Simulation summary

BaPb15Se16 (space group Im-3m) was studied in r²SCAN+rVV10, where its net moment equals 0.0 μB/atom. A neutral N vacancy (V(N)) in CaCuN (space group P42/mmc) (N-rich regime) was studied in DFT-r2SCAN, where its defect formation energy equals 2.7 eV. Within DFT-r2SCAN, the (0001) Y3Cu2Al7 surface (space group R-3m) is found to have an adsorption energy of whole H2 in r2SCAN of -0.20 eV. B2 MgO was studied in r²SCAN+rVV10, where its volume equals 9 Å³/atom. Measurements on MgO (Fm-3m) find a volume of 9.31 Å³/atom (296 K, diffraction).